Calculated properties

diamond-cubic Ge [Fd-3m, cubic] by PBE0 -> computed least direct gap 1.30 eV
NaAsS2 [P21/c, monoclinic] by r2SCAN0 -> computed least direct gap 2.89 eV; vs expt.: band gap 2.23 eV
hexagonal LaBr3 [P63/m], on the r2SCAN+rVV10 structure by an optimally tuned hybrid with spin-orbit coupling -> computed least direct gap 5.64 eV; vs expt.: band gap 5.9 eV
ordered Ba0.6Sr0.4TiO3 [C2/m, monoclinic] by PBEsol -> computed least direct gap 1.93 eV; vs expt.: Ba0.6Sr0.4TiO3 (alloy, Pm-3m): smallest direct gap 3.55 eV (film, optical transmission)
Ti3O5(OH)2 [C2/m, monoclinic], r2SCAN+rVV10 optimized structure by CAM-B3LYP -> computed least direct gap 8.02 eV; vs expt.: Ti3O5(OH)2 (layered trititanate, C2/m): band gap 3.65 eV (nanostructure, UV-vis diffuse reflectance)
titanite-type CaSi2O5 by HSE06 -> computed least direct gap 7.18 eV
Li2PbGeS4 [I-42m, tetragonal], at the r2SCAN geometry by G0W0 from HSE06 -> computed least direct gap 3.73 eV
B3 BeSe, at the r2SCAN geometry by G0W0 from r2SCAN, plus r2SCAN's shift by spin-orbit coupling -> computed least direct gap 5.92 eV; vs expt.: smallest direct gap 5.5 eV (zincblende, direct gap at zone centre)